Computed values

Formula; Symmetry; System; Method; Remark; Top optical phonon [cm-1]; expt.
CaGaN2Sc; R3m; -; PET-MAD-S 1.6 (machine-learned potential); without LO-TO splitting; 605; -
Ba2SnTaO6; P4/mmm; -; MACE-MPA-0 (machine-learned potential); without LO-TO splitting; 554; -
Cu3NaO2; R-3m; -; SevenNet-l3i5 (machine-learned potential); without LO-TO splitting; 545; -
NTi; -; using the HfN cell parameters; PBE; without LO-TO splitting; 302; -
GeSi7; Pm; +4.5% shear deformation between [010] and [100]; GFN1-xTB (tight binding); without LO-TO splitting; 447; -
ilmenite-type CdO3Ti; -; -; PBEsol; without LO-TO splitting; 675; highest zone-centre phonon 694 cm⁻¹ (powder, Raman spectroscopy)
CaCuGaP2; I-4m2; -; PET-OMat-S (machine-learned potential); without LO-TO splitting; 289; -
α-Ga2O3; -; -2.4% isotropic strain within the (0001) plane; r2SCAN; without LO-TO splitting; 733; Ga2O3 (corundum, R-3c): highest zone-centre phonon 686.7 cm⁻¹ (film, Raman scattering)
FeMnNi6; P4/mmm; -; MEAM (force field); without LO-TO splitting; 306; -
Mg2SSe3Zn2; P3m1; +0.5% isotropic strain within the (0001) plane; PBEsol; without LO-TO splitting; 335; -
2H-GeSi; -; -; LDA; without LO-TO splitting; 413; Si0.5Ge0.5 (diamond-type random alloy, Fd-3m): highest zone-centre phonon 490 cm⁻¹ (film, 300 K, Raman scattering)
NbSe2; -; sheet; PET-OMAD-S (machine-learned potential); without LO-TO splitting; 300; -
C4PdPtRb4; P-3m1; -; PBEsol; without LO-TO splitting; 1825; -
hcp Al; -; -; PBE; without LO-TO splitting; 302; -
Al2AsSb; P3m1; -1% isotropic strain within the (0001) plane; PBEsol; without LO-TO splitting; 372; -
dhcp Cu; -; -; LDA; without LO-TO splitting; 275; -